Simulation summary

GaAl3SbAs3 (Pmm2) | r2SCAN+D4 (remark: doubtful) | hole effective mass (harmonic mean over directions) 0.328 m_0
Au2LiNaF8 (C2/m) | r2SCAN meta-GGA | maximum zone-centre phonon frequency ω_max of the modelled cell 604.6 1/cm
Zn2HgBeMg2Te4S2 (P1) | DFT (PBEsol) | hole effective mass (harmonic mean over directions) 0.283 m_0 | arithmetic mean of the Voigt and Reuss shear moduli 20.82 GPa | isotropic Young's modulus in the Voigt–Reuss–Hill (VRH) scheme 54.98 GPa | maximum zone-centre phonon frequency ω_max of the modelled cell 515.6 1/cm | E_mix (ref. Mg2BeHgZn2Te6 and Mg2BeHgZn2S6, both C2) 10.06 meV/atom | Poisson's ratio (Hill) 0.320
Ba3Ca (P4/mmm) | r2SCAN meta-GGA (remark: doubtful) | phonon contribution to the basal-plane electrical resistivity at room temperature 111.1 uOhm cm | phonon contribution to the c-axis resistivity at room temperature 125.2 uOhm cm | electron-phonon mass enhancement parameter λ 0.406 | electron MFP at room temperature 3.700 nm
ZrAgScS4 (Imma) | PET-OMAD-S (machine-learned potential) (remark: without LO-TO splitting) | highest phonon wavenumber at q = 0 (without LO–TO splitting) 361 1/cm
V2NbTa2 (Amm2) | r2SCAN meta-GGA | D(E) averaged from about 0.4 eV below to about 0.4 eV above EF 1.494 states/eV per atom | maximum zone-centre phonon frequency ω_max of the modelled cell 236.9 1/cm | E_mix (ref. Ta3V2 and Nb3V2, both I4/mmm) 4.791 meV/atom
Mg2Sr3BaAs4 (Cm) | AM05 | calculated band gap 1.0 eV
Sc3AuO6 (P-1) | DFT (PBEsol) | static k value 19
Y2NiZnSi2 (Pmm2) | r2SCAN meta-GGA | electrical resistivity at 300 K 30 uOhm cm
KNa2TlCl4 (P2/m) | SCAN | effective mass of electrons 0.82 m_0
Hg4ZnS4Te (Imm2) | DFT (PBEsol) | heat of formation -0.3 eV/atom
PbZnCo2 (Immm) | MACE-MPA-0 (machine-learned potential) | maximum zone-centre phonon frequency ω_max of the modelled cell 202.1 1/cm
SrAu2SiS3Se (P1) | rev-vdW-DF2 | effective mass of electrons 0.28 m_0
L12 Fe3Ga (Pm-3m), -1% biaxial strain in the (001) plane | HSE06 hybrid DFT | volume 13 Å³ per atom [observed: unstrained Fe3Ga (Pm-3m): volume = 12.67 Å³/atom (diffraction)]
Pb2SSe (I41/amd), at 1 GPa | DFT (PBEsol) (remark: doubtful: the gap is so narrow that the bands may be crossed or inverted) | calculated band gap 0.1 eV [observed: PbS0.5Se0.5 (alloy, Fm-3m) at ambient pressure: band gap = 0.33 eV (300 K)]
Al3Au5PdZr3 (Imm2) | DFT (PBEsol) | D(E) averaged from about 0.4 eV below to about 0.4 eV above EF 0.331 states/eV per atom
PbMgLi2Se3S (P1) | r2SCAN meta-GGA | calculated Eg^dir 1.376 eV
YLa2C3O9F3 (Amm2) | DFT (PBEsol) | mean clamped-ion dielectric constant 3.354 | long-wavelength index of refraction (isotropic average) 1.831
Cu2HfY (P4/mmm) | DFT (PBEsol) | K0 100 GPa
Na2RbGd3S6 (C2/m) | SevenNet-l3i5 (machine-learned potential) | volume 26 Å³ per atom
SnGaKSeS3 (P1) | DFT (PBEsol) | transverse elastic wave velocity in the polycrystal 1.666 km/s | Debye temperature from elastic constants 181.2 K
V5Sn (Cmmm) | HSE06 hybrid DFT | D(E) averaged from about 0.2 eV below to about 0.2 eV above EF 0.526 states/eV per atom
TaHfMoC3 (Imm2) | HSE06 hybrid DFT | calculated band gap 0.0 eV
AgLaCaTe3 (P21/m) | DFT (PBEsol) | calculated Eg^dir 0.723 eV